Simulation summary

## tetragonal Nb₂NiPd₉ (#139)
DFT (PBEsol) results
shear modulus μ: 86 GPa
E: 229 GPa

## orthorhombic Ac₂MoO₅ (#62)
DFT (r2SCAN) results
total magnetic moment per atom: 0.00 μB/atom

## Ti4CO2 (R-3m)
r2SCAN+rVV10 results
density ρ: 5.10 g/cm3
energy relative to the most stable decomposition products: 80 meV per atom
crystal binding energy relative to isolated atoms: 6.68 eV atom⁻¹
total density of states (TDOS) at E_F: 0.40 per eV per atom

## triclinic Mg₂MoSe₃ (#2)
r2SCAN+rVV10 results
formation enthalpy: -1.14 eV atom⁻¹

## triclinic BaCu₃NbO₅ (#1), non-spin-polarized
DFT (r2SCAN) results
formation enthalpy: -1.95 eV atom⁻¹

## 4H-aluminum nitride
DFT (r2SCAN) results
bulk elastic modulus: 211 GPa
measured: AlN (wurtzite, P63mc): bulk modulus = 208 GPa (powder, high-pressure XRD)

## MgZnO2 (P3m1)
DFT (r2SCAN) results
formation enthalpy: -2.25 eV atom⁻¹

## tetragonal MgPNS₂ (#82)
r2SCAN+rVV10 results
theoretical minimum vertical gap between the valence and conduction bands: 4.26 eV

## monoclinic GeRuTeO₇ (#5)
r2SCAN+rVV10 results
highest magnetic moment on any atom: 0.96 Bohr magnetons
spontaneous magnetization: 0.00 T

## orthorhombic Ti₃CrGe₈ (#21)
DFT (PBEsol) results
remark: the magnetic order is undecided
total magnetic moment per atom: 0.09 μB/atom

## NH4Cu2F5·NH3 (Cc), (001) surface
r2SCAN+rVV10 results
remark: perhaps lowered by a distortion
surface formation energy: 0.42 J m-2

## rhombohedral ordered ScSe₀.₅S₀.₅(02-21) slab (#160)
DFT (r2SCAN) results
surface formation energy: 1.14 J m-2

## tetragonal FeOsO₄ (#113)
HSE06 fit to orders, Monte Carlo results
remark: classical, and 879 K with the quantum factor
Néel temperature from HSE06 energy mapping: 563 K

## monoclinic Al₂SiO₅ (#12)
hybrid DFT (HSE06) results
theoretical E_g: 6.67 eV
measured: Al2SiO5 (Pnma): band gap = 9.1 eV (single crystal, XPS valence edge plus core-level electron energy loss onset)

## orthorhombic titanium monosilicide (#62), non-spin-polarized
DFT (r2SCAN) results
volume per atom: 14.7 Å³ per atom

## Ni2In-type strontium fluoride
hybrid DFT (HSE06) results
theoretical E_g: 8.29 eV

## orthorhombic NaHgAs (#62)
DFT (r2SCAN) results
theoretical E_g: 0.00 eV

## orthorhombic BiCuNi₂O₆ (#62)
r2SCAN+U+rVV10 results
formation enthalpy: -1.01 eV atom⁻¹

## orthorhombic Cu₂RuS₃ (#59)
r2SCAN+rVV10 results
volume per atom: 17.6 Å³ per atom

## cubic BaCu₂Ni₂F₁₂(211) slab (#201)
r2SCAN+U results
remark: perhaps lowered by a distortion
surface formation energy: 0.70 J m-2

## Na4CdOF4 (P4/mmm)
hybrid DFT (HSE06) results
theoretical minimum vertical gap between the valence and conduction bands: 3.93 eV
theoretical band gap with SOC: 1.82 eV

## monoclinic InAlSn₃N₄ (#6)
r2SCAN+rVV10 results
volume per atom: 18.6 Å³ per atom

## triclinic Ti₂SiO₆ (#2)
r2SCAN+rVV10 results
density ρ: 3.59 g/cm3
energy relative to the most stable decomposition products: 39 meV per atom
crystal binding energy relative to isolated atoms: 6.76 eV atom⁻¹

## monoclinic Ti₂TcO₆ (#12)
DFT (r2SCAN) results
total magnetic moment per atom: 0.00 μB/atom